DFT results

ordered Ba₂As₀.₅P₀.₅ (P4/mmm, tetragonal), (101) facet, film 4.4 angstroms in thickness by r²SCAN -> vacuum work function 2.1 eV
HfTl₂Se₃ (P2₁/m, monoclinic) by r²SCAN -> volume per atom 29 Å³ per atom; vs experiment: volume = 27.78 Å³/atom (296 K, diffraction)